Computed values

compound & symmetry & case & theory & remark & result & lab value \\
\hline
CoNiTe$_{2}$O$_{2}$ & P4mm, No. 99 & (001) biaxial strain, ε$_{∥}$ = +2.4%, ε$_{⊥}$ = 0 & r2SCAN & doubtful; without LO-TO splitting & top zone-centre optical mode 499 cm-1 & - \\
Be3CdZn2S6 & P3m1 & - & HSE06 & - & theoretical lowest direct band-gap energy E$_{dir}$ 3.022 eV & - \\
ordered K$_{1.5}$Na$_{0.5}$N$_{2}$Cl & Cm, No. 8 & - & PET-MAD-S 1.6 (machine-learned potential) & - & formation energy per atom -0.99 eV/atom & - \\
Mn$_{4}$Zn$_{3}$GaGe$_{4}$ & Amm2, No. 38 & - & MACE-MPA-0 (machine-learned potential) & - & bulk modulus B$_{0}$ 83 GPa & - \\
zinc-blende MgTe & - & applied [001]–[110] shear of +6.75% & r2SCAN50 & - & theoretical energy band gap 5.24 eV & unstrained MgTe (F-43m): band gap = 3.5 eV (quoted in the Experimental column of Table 1) \\
Rb$_{2}$PdCl$_{2}$FBr & Amm2, No. 38 & - & r2SCAN & - & frequency of the highest optical mode at Γ in the computed cell 412.8 cm-1 & - \\
KLaS$_{2}$ & R-3m, No. 166 & uniaxial strain ε = -3% along [1-100] & HSE06 & - & theoretical lowest direct band-gap energy E$_{dir}$ 3.685 eV; strain-induced change in total energy 5.813 meV atom⁻¹; axial stress under uniaxial loading (tensile positive) -2.094 GPa & - \\
BeMn$_{3}$O$_{6}$ & R3, No. 146 & - & HSE06 & - & atomic volume 9.8 A^3/atom & - \\
Hf2TaZr3N6 & R32 & - & SevenNet-l3i5 (machine-learned potential) & - & lowest Γ-point phonon frequency excluding acoustic modes (imaginary reported as negative) 118.2 cm-1 & - \\
A15 Mo$_{3}$Si & Pm-3n, No. 223 & - & SevenNet-0 (machine-learned potential) & without LO-TO splitting & top zone-centre optical mode 311 cm-1 & - \\
TiNbNi$_{2}$Zn$_{2}$ & P-3m1, No. 164 & - & HSE06 & - & density of electronic states g(E) within roughly 0.2 eV on either side of the Fermi level 0.359 states/eV per atom; G$_{Hill}$ 69.74 GPa; modulus of elasticity (Hill average) 182.6 GPa; stiffness matrix element C11 271.2 GPa; stiffness matrix element C12 116.0 GPa; stiffness matrix element C13 86.35 GPa & - \\
Sr$_{2}$TlTaO$_{6}$ & Fm-3m, No. 225 & - & PBEsol & doubtful: two programs disagree under PBEsol & G$_{Hill}$ 28.89 GPa; modulus of elasticity (Hill average) 81.40 GPa; polycrystalline Poisson's ratio ν (Hill average) 0.409; v$_{L}$ (polycrystal) 4.944 km/s; polycrystalline transverse sound velocity 1.944 km/s; elastic-constant Debye temperature T$_{D}$ 270.5 K & - \\